According to DFT-PBEsol, a (112̄0)-oriented surface of rhombohedral NaInSe₂ (space group R3̄m) (4.0 Å film) has a calculated energy band gap of 2.25 eV.

Experiment gives SnSSe (alloy, P-3m1) a band gap of 1.59 eV (nanostructure, diffuse reflectance). At the r²SCAN+rVV10 level, a free-standing 2D crystal of 1T-SnSSe (3 layers) shows a calculated energy band gap of 0.91 eV.

According to PW91, a (112̄0)-oriented surface of trigonal ScGaN₂ (space group P3m1) (5.0 Å film) has a calculated energy band gap of 1.56 eV.

According to HSE06@PBE, monoclinic HfSSe (space group C2/m) has a calculated energy band gap of 1.40 eV.